{"formula": "Fe3IrPt3Ni5", "sg": "Pmmm, no. 47", "xc": "MACE-MPA-0 (machine-learned potential)", "VRH shear modulus G [GPa]": 95.29, "polycrystalline Young's modulus (Hill) [GPa]": 250.0, "polycrystalline Poisson's ratio ν (Hill average)": 0.312, "aggregate compressional wave velocity V_P [km/s]": 5.124, "transverse sound velocity v_t of the polycrystalline aggregate [km/s]": 2.680, "Debye characteristic temperature from elastic data [K]": 380.4}
{"formula": "Hf3NbC2N2", "sg": "Cm, no. 8", "xc": "PET-MAD-S 1.6 (machine-learned potential)", "VRH shear modulus G [GPa]": 152.8, "polycrystalline Young's modulus (Hill) [GPa]": 373.6, "polycrystalline Poisson's ratio ν (Hill average)": 0.222, "aggregate compressional wave velocity V_P [km/s]": 5.990, "transverse sound velocity v_t of the polycrystalline aggregate [km/s]": 3.579, "Debye characteristic temperature from elastic data [K]": 517.4}
{"formula": "Li2TaNbO6", "sg": "R-3, no. 148", "xc": "SevenNet-l3i5 (machine-learned potential)", "VRH shear modulus G [GPa]": 85.06, "polycrystalline Young's modulus (Hill) [GPa]": 211.6, "second-order elastic constant C11 [GPa]": 244.7, "second-order elastic constant C12 [GPa]": 58.95, "second-order elastic constant C13 [GPa]": 97.71, "second-order elastic constant C33 [GPa]": 244.4}
{"formula": "La3BiO4Cl4", "sg": "I4mm", "xc": "MACE-MPA-0 (machine-learned potential)", "VRH shear modulus G [GPa]": 24.09, "polycrystalline Young's modulus (Hill) [GPa]": 63.67, "second-order elastic constant C11 [GPa]": 136.0, "second-order elastic constant C12 [GPa]": 44.66, "second-order elastic constant C13 [GPa]": 45.55, "second-order elastic constant C33 [GPa]": 53.75}
{"formula": "InGa2N2As", "sg": "Cm", "xc": "PET-MAD-S 1.6 (machine-learned potential)", "VRH shear modulus G [GPa]": 56.98, "polycrystalline Young's modulus (Hill) [GPa]": 147.3, "polycrystalline Poisson's ratio ν (Hill average)": 0.292, "Vickers hardness H_V from an empirical formula [GPa]": 8.604, "aggregate compressional wave velocity V_P [km/s]": 5.595, "transverse sound velocity v_t of the polycrystalline aggregate [km/s]": 3.030}
{"formula": "NaInSTe", "sg": "I2_12_12_1, no. 24", "xc": "PET-OMat-S (machine-learned potential)", "remark": "doubtful: it relaxed to a cell whose proportions differ from the given one's by over 8%", "VRH shear modulus G [GPa]": 7.73, "polycrystalline Young's modulus (Hill) [GPa]": 20.79}
{"formula": "In2SeS", "sg": "P3m1, no. 156", "xc": "MACE-MPA-0+D3(BJ) (machine-learned potential)", "VRH shear modulus G [GPa]": 16.18, "polycrystalline Young's modulus (Hill) [GPa]": 40.86, "second-order elastic constant C11 [GPa]": 71.64, "second-order elastic constant C12 [GPa]": 26.69, "second-order elastic constant C13 [GPa]": 8.35, "second-order elastic constant C33 [GPa]": 43.05}
{"formula": "MnFePdNi", "sg": "Pmmm, no. 47", "xc": "PET-OMat-S (machine-learned potential)", "VRH shear modulus G [GPa]": 56.84, "polycrystalline Young's modulus (Hill) [GPa]": 140.9, "polycrystalline Poisson's ratio ν (Hill average)": 0.240, "aggregate compressional wave velocity V_P [km/s]": 4.335, "transverse sound velocity v_t of the polycrystalline aggregate [km/s]": 2.537, "Debye characteristic temperature from elastic data [K]": 356.4}
{"formula": "Hf5Al2C3", "sg": "R-3m", "xc": "SevenNet-0 (machine-learned potential)", "VRH shear modulus G [GPa]": 61.71, "polycrystalline Young's modulus (Hill) [GPa]": 162.4, "second-order elastic constant C11 [GPa]": 225.6, "second-order elastic constant C12 [GPa]": 92.80, "second-order elastic constant C13 [GPa]": 113.5, "second-order elastic constant C33 [GPa]": 236.6}
{"formula": "Ba2PtCdC6", "sg": "Fm-3m", "xc": "MACE-MPA-0 (machine-learned potential)", "VRH shear modulus G [GPa]": 14.83, "polycrystalline Young's modulus (Hill) [GPa]": 41.27, "second-order elastic constant C11 [GPa]": 84.37, "second-order elastic constant C12 [GPa]": 52.69, "second-order elastic constant C44 [GPa]": 14.20}
{"formula": "1T-hafnium(IV) selenide", "sg": "P-3m1, no. 164", "xc": "SevenNet-l3i5+D3(BJ) (machine-learned potential)", "VRH shear modulus G [GPa]": 22.10, "polycrystalline Young's modulus (Hill) [GPa]": 55.70, "second-order elastic constant C11 [GPa]": 100.3, "second-order elastic constant C12 [GPa]": 29.96, "second-order elastic constant C13 [GPa]": 16.18, "second-order elastic constant C33 [GPa]": 49.15}
{"formula": "B2NP", "sg": "P-6m2, no. 187", "xc": "rev-vdW-DF2", "VRH shear modulus G [GPa]": 42.73, "polycrystalline Young's modulus (Hill) [GPa]": 110.5, "second-order elastic constant C11 [GPa]": 436.7, "second-order elastic constant C12 [GPa]": 230.0, "second-order elastic constant C13 [GPa]": -1.04, "second-order elastic constant C33 [GPa]": 29.96}
{"formula": "NaNi2", "sg": "Fd-3m", "xc": "PET-OMat-S (machine-learned potential)", "VRH shear modulus G [GPa]": 49.59, "polycrystalline Young's modulus (Hill) [GPa]": 124.4, "second-order elastic constant C11 [GPa]": 144.0, "second-order elastic constant C12 [GPa]": 54.73, "second-order elastic constant C44 [GPa]": 53.20, "polycrystalline Poisson's ratio ν (Hill average)": 0.255}
{"formula": "chalcopyrite silver gallium ditelluride", "xc": "PET-MAD-S 1.6 (machine-learned potential)", "VRH shear modulus G [GPa]": 16.73, "polycrystalline Young's modulus (Hill) [GPa]": 44.69, "second-order elastic constant C11 [GPa]": 61.07, "second-order elastic constant C12 [GPa]": 40.60, "second-order elastic constant C13 [GPa]": 37.83, "second-order elastic constant C33 [GPa]": 54.71}
{"formula": "GaAl2P3", "sg": "P3m1, no. 156", "xc": "GFN1-xTB (tight binding)", "VRH shear modulus G [GPa]": 36.90, "polycrystalline Young's modulus (Hill) [GPa]": 93.46, "second-order elastic constant C11 [GPa]": 123.1, "second-order elastic constant C12 [GPa]": 42.74, "second-order elastic constant C13 [GPa]": 34.79, "second-order elastic constant C33 [GPa]": 129.6}
{"formula": "HfTaSiGe", "sg": "Pmm2, no. 25", "xc": "PET-OMAD-S (machine-learned potential)", "remark": "doubtful: it relaxed to a cell whose proportions differ from the given one's by over 8%", "VRH shear modulus G [GPa]": 57.65, "polycrystalline Young's modulus (Hill) [GPa]": 153.1}
{"formula": "TaCrAl10", "sg": "P312, no. 149", "xc": "PET-OMat-S (machine-learned potential)", "VRH shear modulus G [GPa]": 73.36, "polycrystalline Young's modulus (Hill) [GPa]": 176.6, "second-order elastic constant C11 [GPa]": 180.5, "second-order elastic constant C12 [GPa]": 45.60, "second-order elastic constant C13 [GPa]": 60.58, "second-order elastic constant C33 [GPa]": 201.5}
{"formula": "CoCl2", "sg": "P-3m1", "xc": "rVV10", "VRH shear modulus G [GPa]": 12.66, "polycrystalline Young's modulus (Hill) [GPa]": 33.18, "second-order elastic constant C11 [GPa]": 71.40, "second-order elastic constant C12 [GPa]": 32.12, "second-order elastic constant C13 [GPa]": 13.16, "second-order elastic constant C33 [GPa]": 32.14}
{"formula": "AuAg8In2Sb", "sg": "Amm2", "xc": "MACE-MPA-0 (machine-learned potential)", "VRH shear modulus G [GPa]": 15.73, "polycrystalline Young's modulus (Hill) [GPa]": 43.92, "polycrystalline Poisson's ratio ν (Hill average)": 0.396, "aggregate compressional wave velocity V_P [km/s]": 3.023, "transverse sound velocity v_t of the polycrystalline aggregate [km/s]": 1.256, "Debye characteristic temperature from elastic data [K]": 157.0}
{"formula": "CoNiCu2", "sg": "Cmmm, no. 65", "xc": "MACE-MPA-0 (machine-learned potential)", "VRH shear modulus G [GPa]": 67.80, "polycrystalline Young's modulus (Hill) [GPa]": 178.0, "polycrystalline Poisson's ratio ν (Hill average)": 0.312, "aggregate compressional wave velocity V_P [km/s]": 5.301, "transverse sound velocity v_t of the polycrystalline aggregate [km/s]": 2.768, "Debye characteristic temperature from elastic data [K]": 408.7}
{"formula": "Hf7Nb2", "sg": "P-6m2", "xc": "PET-MAD-S 1.6 (machine-learned potential)", "VRH shear modulus G [GPa]": 54.01, "polycrystalline Young's modulus (Hill) [GPa]": 138.2, "second-order elastic constant C11 [GPa]": 198.6, "second-order elastic constant C12 [GPa]": 79.67, "second-order elastic constant C13 [GPa]": 44.14, "second-order elastic constant C33 [GPa]": 207.9}
{"formula": "TlAuP2", "sg": "R3m", "xc": "MACE-MPA-0 (machine-learned potential)", "VRH shear modulus G [GPa]": 10.37, "polycrystalline Young's modulus (Hill) [GPa]": 29.26, "second-order elastic constant C11 [GPa]": 81.99, "second-order elastic constant C12 [GPa]": 51.62, "second-order elastic constant C13 [GPa]": 39.30, "second-order elastic constant C33 [GPa]": 73.85}
{"formula": "HgZn2STe2", "sg": "P3m1, no. 156", "xc": "PET-OMat-S (machine-learned potential)", "VRH shear modulus G [GPa]": 16.69, "polycrystalline Young's modulus (Hill) [GPa]": 44.28, "second-order elastic constant C11 [GPa]": 64.16, "second-order elastic constant C12 [GPa]": 28.94, "second-order elastic constant C13 [GPa]": 28.00, "second-order elastic constant C33 [GPa]": 87.73}
{"formula": "Te", "sg": "Pmma", "xc": "SevenNet-0 (machine-learned potential)", "remark": "doubtful: it relaxed to a cell whose proportions differ from the given one's by over 8%", "VRH shear modulus G [GPa]": 6.40, "polycrystalline Young's modulus (Hill) [GPa]": 18.40, "polycrystalline Poisson's ratio ν (Hill average)": 0.438, "aggregate compressional wave velocity V_P [km/s]": 2.983, "transverse sound velocity v_t of the polycrystalline aggregate [km/s]": 0.995, "Debye characteristic temperature from elastic data [K]": 105.3, "experiment": "Te (P3121): Young's modulus 41 GPa, longitudinal speed of sound 2610 m/s; Te (P3221): transverse speed of sound 1.41 km/s (polycrystal, 98% dense, ultrasonic pulse-echo); Te (hexagonal, P3121): Poisson's ratio 0.33; Te (trigonal, P3121): shear modulus 16 GPa, Debye temperature 153 K"}
{"formula": "Na2SnO3", "sg": "Cmcm", "xc": "MACE-MPA-0 (machine-learned potential)", "VRH shear modulus G [GPa]": 24.02, "polycrystalline Young's modulus (Hill) [GPa]": 62.58, "polycrystalline Poisson's ratio ν (Hill average)": 0.303, "aggregate compressional wave velocity V_P [km/s]": 4.711, "transverse sound velocity v_t of the polycrystalline aggregate [km/s]": 2.506, "Debye characteristic temperature from elastic data [K]": 335.1}
{"formula": "zinc-blende SnGe", "xc": "AM05", "VRH shear modulus G [GPa]": 30.66, "polycrystalline Young's modulus (Hill) [GPa]": 76.55, "second-order elastic constant C11 [GPa]": 80.57, "second-order elastic constant C12 [GPa]": 35.81, "second-order elastic constant C44 [GPa]": 37.85}
{"formula": "MgCd2Zn2Te5", "sg": "R3m, no. 160", "xc": "MACE-MPA-0 (machine-learned potential)", "VRH shear modulus G [GPa]": 14.37, "polycrystalline Young's modulus (Hill) [GPa]": 38.23, "second-order elastic constant C11 [GPa]": 60.06, "second-order elastic constant C12 [GPa]": 27.74, "second-order elastic constant C13 [GPa]": 23.24, "second-order elastic constant C33 [GPa]": 69.68}
{"formula": "Sn3STe2", "sg": "P-3m1, no. 164", "xc": "WC", "VRH shear modulus G [GPa]": 30.99, "polycrystalline Young's modulus (Hill) [GPa]": 77.70, "second-order elastic constant C11 [GPa]": 93.19, "second-order elastic constant C12 [GPa]": 26.94, "second-order elastic constant C13 [GPa]": 40.29, "second-order elastic constant C33 [GPa]": 72.16}
{"formula": "cesium hexaiodotellurate(IV)", "sg": "Fm-3m, no. 225", "xc": "MACE-MPA-0 (machine-learned potential)", "VRH shear modulus G [GPa]": 3.52, "polycrystalline Young's modulus (Hill) [GPa]": 9.14, "second-order elastic constant C11 [GPa]": 10.78, "second-order elastic constant C12 [GPa]": 6.02, "second-order elastic constant C44 [GPa]": 4.57}
{"formula": "YInN2", "sg": "P4/nmm", "case": "on the lattice of ScInN2", "xc": "PET-OMAD-S (machine-learned potential)", "VRH shear modulus G [GPa]": 142.5, "polycrystalline Young's modulus (Hill) [GPa]": 364.5, "second-order elastic constant C11 [GPa]": 453.9, "second-order elastic constant C12 [GPa]": 215.8, "second-order elastic constant C13 [GPa]": 163.4, "second-order elastic constant C33 [GPa]": 486.1}
{"formula": "anti-La2O3-type Mg3Sb2", "xc": "PBEsol+SOC", "VRH shear modulus G [GPa]": 18.12, "polycrystalline Young's modulus (Hill) [GPa]": 47.89, "second-order elastic constant C11 [GPa]": 73.19, "second-order elastic constant C12 [GPa]": 40.72, "second-order elastic constant C13 [GPa]": 24.45, "second-order elastic constant C33 [GPa]": 78.40, "experiment": "shear modulus 15.7 GPa (resonant ultrasound spectroscopy), Young's modulus 41 GPa (approximate value)"}
{"formula": "CrNiTe2", "sg": "P-3m1, no. 164", "xc": "SevenNet-l3i5 (machine-learned potential)", "VRH shear modulus G [GPa]": 17.58, "polycrystalline Young's modulus (Hill) [GPa]": 48.87, "second-order elastic constant C11 [GPa]": 92.79, "second-order elastic constant C12 [GPa]": 53.52, "second-order elastic constant C13 [GPa]": 65.02, "second-order elastic constant C33 [GPa]": 124.3}